According to PBEsol, RuAgZn2 in P4/mmm (on the lattice of RuCuZn2) has a resistivity ρ at 300 K of 4.5 μΩ·cm. At the r²SCAN level, Y2AuPd in Fm-3m shows a resistivity ρ at 300 K of 22.0 μΩ·cm. According to r²SCAN, V5RuGa2 in P-4m2 (remark: doubtful) has a resistivity ρ at 300 K of 151.1 μΩ·cm. At the PBEsol level, MgPd2Cu in P4/mmm shows a resistivity ρ at 300 K of 4.2 μΩ·cm. According to PBEsol, cubic rhenium trioxide has a resistivity ρ at 300 K of 5.2 μΩ·cm. In the lab, it shows a resistivity of 6.95 μΩ cm (300 K). At the PBEsol level, ScTiRu in P-62m (remark: doubtful) shows a resistivity ρ at 300 K of 203.8 μΩ·cm. According to PBEsol, Ba2CuN2 in I4/mmm has a resistivity ρ at 300 K of 43.3 μΩ·cm. At the r²SCAN level, RbCd5 in P6/mmm shows a resistivity ρ at 300 K of 31.4 μΩ·cm.